First-principles data

When Sc2CoRh3Sn2 (Fmmm) (-1.5% uniaxial strain along [100]) is calculated with PBEsol, the computed band gap Eg is 0.00 eV.
When cubic ordered Hf0.5Zr0.5Fe2 (F-43m, cubic) (-1% uniaxial strain along [001]) is calculated with HSE06, the computed band gap Eg is 0.00 eV.
We ran HSE06 on orthorhombic PbHg4SeTe4 (Imm2, orthorhombic) (on the lattice of CdHg4SeTe4) and found that its computed band gap Eg is 1.10 eV.
We ran PBEsol on orthorhombic Cs2Cu2ZrTe4 (C222, orthorhombic) and found that its computed band gap Eg is 0.73 eV.
When rhombohedral Y4N3 (R-3m, rhombohedral) (at 4 GPa) is calculated with PBEsol, the computed band gap Eg is 0.00 eV.
When orthorhombic K2Pd2CoS4 (Fmmm, orthorhombic) (spins alternating (010) planes) is calculated with HSE06, the computed band gap Eg is 2.02 eV.
We ran r2SCAN on rhombohedral Mn6NO (R-3, rhombohedral) (remark: not the ground state; doubtful) and found that its computed band gap Eg is 0.00 eV.
When orthorhombic ordered InAs0.5Sb0.5 (Aem2, orthorhombic) is calculated with PBEsol, the computed band gap Eg is 0.00 eV. As measured, InAs0.5Sb0.5 (alloy, zinc blende, F-43m) has a band gap of 0.11 eV (film, 5 K, magneto-infrared transmission).
We ran HSE06 on orthorhombic Nb16CuPt (Cmmm, orthorhombic) (+1.6% biaxial strain in the (010) plane) and found that its computed band gap Eg is 0.00 eV.
We ran HSE06 on rhombohedral Y5Ti3N8 (R-3m, rhombohedral) (on the lattice of Y5Zr3N8) and found that its computed band gap Eg is 0.00 eV.
When rhombohedral COSe (R3m, rhombohedral) (on the lattice of COS) is calculated with DD-r2SCANH, the computed band gap Eg is 6.90 eV.
We ran AM05 on orthorhombic Fe3PtPdNi7 (Pmmm, orthorhombic) and found that its computed band gap Eg is 0.00 eV.
We ran PBEsol on tetragonal Au12In3Sn (P4/mmm, tetragonal) and found that its computed band gap Eg is 0.00 eV.
We ran HSE06+D3(BJ) on 1T-platinum disulphide and found that its computed band gap Eg is 1.15 eV. In the lab, PtS2 (P-3m1) shows a band gap of 0.95 eV.
When triclinic ordered Hg0.2Zn0.4Cd0.4S0.2Te0.8 (P1, triclinic) is calculated with r2SCAN, the computed band gap Eg is 0.96 eV.
When triclinic C6H17SbN2O5 (P-1, triclinic) is calculated with HSE06+D3, the computed band gap Eg is 4.22 eV.
When monoclinic Si2H2Cl4 (P21/c, monoclinic) is calculated with HSE06, the computed band gap Eg is 5.78 eV.
We ran HSE06 on tetragonal LaSrO2Br (I4mm, tetragonal) and found that its computed band gap Eg is 4.31 eV.
We ran PBEsol on tetragonal NaMgSb (P4/nmm, tetragonal) (+2% uniaxial strain along [110]) and found that its computed band gap Eg is 1.03 eV.
We ran HSE06 on rhombohedral Ni3AgCu2Sn2 (R3m, rhombohedral) and found that its computed band gap Eg is 0.00 eV.
When tetragonal Nb2TaAu2 (I4/mmm, tetragonal) is calculated with MS-PBEl, the computed band gap Eg is 0.00 eV.
We ran HSE03 on LiHg2InSe2S2 (P-4) (+1% biaxial strain in the (001) plane) and found that its computed band gap Eg is 1.35 eV.
We ran SCAN+rVV10 on HgMnH6 (C2/m) and found that its computed band gap Eg is 0.00 eV.
When orthorhombic UCo2Si2 (Fmmm, orthorhombic) is calculated with HSE06, the computed band gap Eg is 0.00 eV.